Simulation summary

compound; symmetry; case; functional; remark; top zone-centre optical mode [1/cm]; experiment
SrAg₂Si₂; I4/mmm; -; DFT (PBEsol); without LO-TO splitting; 406; -
Cd₃Zn₅S₈; P3m1; -; SevenNet-l3i5 (machine-learned potential); without LO-TO splitting; 314; -
FeBrCl; -; isolated sheet; DFT (PBEsol); without LO-TO splitting; 271; -
BeCd2; Amm2; -; PET-MAD-S 1.6 (machine-learned potential); without LO-TO splitting; 459; -
tetragonal perovskite BaTiO₃; -; -; DFT (PBEsol); without LO-TO splitting; 514; highest zone-centre phonon 519 cm⁻¹ (polycrystal, Raman)
TaW2; Fmmm; -2.4% biaxial strain in the (001) plane; MACE-MPA-0 (machine-learned potential); without LO-TO splitting; 187; -
gamma-TiH; P42/mmc; +2.4% biaxial strain in the (001) plane, other dimensions held; WC; without LO-TO splitting; 1402; -
SnMoS₄; P6̄m2; +4.5% [0001] uniaxial strain, lateral dimensions fixed; PET-OMat-S+D3(BJ) (machine-learned potential); without LO-TO splitting; 414; -